First-principles data

crystal, space group, case, theory, remark, result, experiment
wurtzite beryllia (10-10), "P63mc, #186", 4.7 Å thick film, DFT-LDA, -, ionization potential 6.68 eV, -
ZrPt3Si4, "Pm, #6", "neutral point defect V_Zr, 32-atom host supercell", DFT-LDA, -, electronic density of states near the Fermi level (within about 0.4 eV) 0.443 states/eV per atom, -
Zr2CO (110), "P4/mmm, #123", 6.9 Å thick film, GGA-PBEsol, -, mean NN distance 2.240 Å; slab thickness between the outermost nuclei 4.913 Å; min. internuclear distance 2.158 Å, -
HfSn3O8, "C2/m, #12", -, rSCAN, doubtful: it includes the strain energy of another functional's geometry, ΔHf -2.44 eV per atom, -
IrSbS, Pmn21, "(100) surface, 5.8 Å film", DFT-LDA, -, mean NN distance 2.343 Å; slab thickness between the outermost nuclei 3.850 Å; min. internuclear distance 2.215 Å, -
W2MoSi6, "C2/m, #12", "point defect Ni_Si (next to 2 Mo, 5 Si and 3 W), 1/30 substitution", r²SCAN, -, substitutional energy 1.61 eV, -
alpha-iron, -, -, GGA-PBE, -, net magnetization 2.16 μB per atom, saturation moment per atom 2.217 μB
fcc copper, -, "neutral point defect V_Cu, 27-atom host supercell", GGA-PBEsol, -, average nearest-neighbor outward relaxation at the defect site -0.024 Å; largest displacement of a host atom 0.024 Å, -
LaRuSi3 (100), "I4mm, #107", 6.4 Å thick film, r²SCAN, -, work function φ 3.98 eV, -
orthorhombic magnesium silicon nitride, "Pna21, #33", "point defect Cu_Mg, 1/8 substitution", GGA-PBEsol, -, calculated max. energy gap near EF 3.221 eV; calculated highest occupied to lowest unoccupied eigenvalue gap 0.000 eV, "undoped MgSiN2 (wurtzite-type superstructure, orthorhombic, Pna21): band gap 5.6 eV (powder, X-ray absorption and emission spectroscopy)"
Hf2SeTe3, "P3m1, #156", "point defect As_Te (site 3 of 3), 1/12 substitution", PET-MAD-S 1.6 (machine-learned potential), doubtful: it includes the strain energy of another functional's geometry, substitutional energy 0.52 eV, -
Ti3Se2O4, "C2, #5", "neutral point defect O_i, 27-atom host supercell", HSEsol, -, calculated max. energy gap near EF 2.000 eV; calculated highest occupied to lowest unoccupied eigenvalue gap 2.000 eV, -
beta-germanium(IV) nitride, -, "neutral point defect V_N (site 1 of 2), Ge-rich limit, 28-atom supercell", GGA-PBEsol, -, defect formation enthalpy ΔHf 2.60 eV, -
Ta3B4, "Immm, #71", -, GGA-PBEsol, -, electronic density of states near the Fermi level (within about 0.4 eV) 0.270 states/eV per atom, -
L10 CoNi (110), "P4/mmm, #123", 10.3 Å thick film, SevenNet-0 (machine-learned potential), -, surface energy 2.04 J m⁻², -
Ca3Hg2, "P4/mbm, #127", -, GGA-PBEsol, -, ΔHf -0.52 eV per atom, "formation enthalpy -239 kJ/mol, or -0.496 eV/atom (298 K, Knudsen effusion mass spectrometry)"